{"formula": "HgMg4S5", "sg": "I-4", "xc": "PET-OMat-S+D3(BJ) (machine-learned potential)", "minimum optical phonon frequency ω_min at the Γ point (imaginary modes negative) [1/cm]": 57.23}
{"formula": "TcPt3O6", "sg": "Cmmm", "case": "+3% (010) biaxial strain", "xc": "rev-vdW-DF2", "density of states N(E) averaged over approximately E_F ± 0.2 eV [states/eV per atom]": 0.453, "E_strained − E_unstrained [meV/atom]": 21.06, "average of the two in-plane principal stresses (tension taken as positive) [GPa]": 9.828}
{"formula": "AuAlSiSe4", "sg": "I-4", "xc": "HSE06", "elastic stiffness c13 [GPa]": 31.81, "elastic stiffness c33 [GPa]": 63.22, "elastic stiffness c44 [GPa]": 29.43, "ν (Hill average)": 0.256, "longitudinal acoustic velocity (polycrystalline average) [km/s]": 3.579, "aggregate shear-wave velocity V_S [km/s]": 2.049}
{"formula": "Ti3SiB", "sg": "Cmcm", "case": "at 6 GPa", "xc": "HSE06", "calculated bandgap energy [eV]": 0.0}
{"formula": "ordered Zr0.5Ti0.5Co", "sg": "Fm-3m", "case": "-1.6% (111) biaxial strain", "xc": "PBEsol", "total magnetic moment per atom [μB per atom]": 0.2}
{"formula": "YPdGeSi", "sg": "Cmcm", "case": "+1% (010) biaxial strain", "xc": "r2SCAN", "density of states N(E) averaged over approximately E_F ± 0.2 eV [states/eV per atom]": 0.282, "E_strained − E_unstrained [meV/atom]": 1.066, "average of the two in-plane principal stresses (tension taken as positive) [GPa]": 0.952}
{"formula": "Nb6AlSnC2", "sg": "Fm-3m", "xc": "r2SCAN", "formation enthalpy [eV atom⁻¹]": -0.2}
{"formula": "TiNbCo2Cu", "sg": "Cmmm", "xc": "r2SCAN", "volumetric mass density [g/cc]": 7.958, "mean nearest-neighbour (NN) spacing [Å]": 2.445}
{"formula": "GaSbAl4N2P4", "sg": "Cm", "xc": "PET-OMAD-S (machine-learned potential)", "volume [A^3/atom]": 18}
{"formula": "TaTi", "sg": "P4/nmm", "case": "-1.5% (100) biaxial strain", "xc": "SevenNet-l3i5 (machine-learned potential)", "volume [A^3/atom]": 18}
{"formula": "AsNi2GaO6", "sg": "R3", "xc": "r2SCAN", "aggregate shear-wave velocity V_S [km/s]": 3.885, "Debye temperature from elastic constants [K]": 609.7}
{"formula": "Cu2Sn3ZnO6", "sg": "P4mm", "xc": "LDA", "density of states N(E) averaged over approximately E_F ± 0.4 eV [states/eV per atom]": 0.271}
{"formula": "CdTiN2", "sg": "P3m1", "xc": "PBEsol", "formation enthalpy [eV atom⁻¹]": -0.7}
{"formula": "double perovskite strontium aluminum tantalate", "case": "uniaxial [110] strain of +2%", "xc": "HSE06+BSE", "E_B of the lowest-lying direct exciton [eV]": 0.689, "power reflection coefficient at 589 nm [%]": 13.85, "refractive index n (λ = 589 nm)": 2.186}
{"formula": "BaAg2", "sg": "P6/mmm", "xc": "r2SCAN", "elastic stiffness c13 [GPa]": 24.26, "elastic stiffness c33 [GPa]": 40.07, "elastic stiffness c44 [GPa]": 17.67, "ν (Hill average)": 0.312, "longitudinal acoustic velocity (polycrystalline average) [km/s]": 2.973, "aggregate shear-wave velocity V_S [km/s]": 1.553}
{"formula": "RuFeZn4", "sg": "Pmmm", "xc": "PBEsol", "volume [A^3/atom]": 13}
{"formula": "xenon", "sg": "Im-3m", "xc": "LDA", "volume [A^3/atom]": 51}
{"formula": "Cs2LiCrH6", "sg": "P-3m1", "case": "alternating spin-up and spin-down (10-11) planes", "xc": "vdW-DF2", "maximum local spin moment [Bohr magnetons]": 2.674}
{"formula": "Cu3AsS4", "sg": "P-43m", "case": "-1.6% (001) biaxial strain", "xc": "r2SCAN", "calculated bandgap energy [eV]": 0.0, "expt.": "unstrained Cu3AsS4 (phase not stated): band gap 1.24 eV (298 K)"}
{"formula": "MnCr2B4", "sg": "Immm", "xc": "MACE-MPA-0 (machine-learned potential)", "volume [A^3/atom]": 8}
{"formula": "Cd3BN3", "sg": "P4/mmm", "xc": "LDA", "formation enthalpy [eV atom⁻¹]": 0.1}
{"formula": "Cu2CdSnSeTe3", "sg": "P1", "xc": "vdW-DF2", "remark": "doubtful: it includes the strain energy of another functional's geometry", "formation enthalpy [eV atom⁻¹]": -0.2}
{"formula": "PbTiO3", "sg": "R-3c", "xc": "optB88-vdW", "lowest photon energy hν with α ≥ 10 μm⁻¹ [eV]": 2.580, "power reflection coefficient at 589 nm [%]": 29.30, "refractive index n (λ = 589 nm)": 3.360, "Im(ñ) at 589 nm": 0.041, "refractive index n (λ = 193 nm)": 2.423, "Im(ñ) at 193 nm": 2.141, "expt.": "PbTiO3 (P4mm): refractive index 2.668 (ceramic, at 633 nm, 300 K, ellipsometry)"}
{"formula": "LiZn2GaS4", "sg": "I-42m", "xc": "SCAN+rVV10", "orientationally averaged effective hole mass (harmonic average) [m0]": 0.591}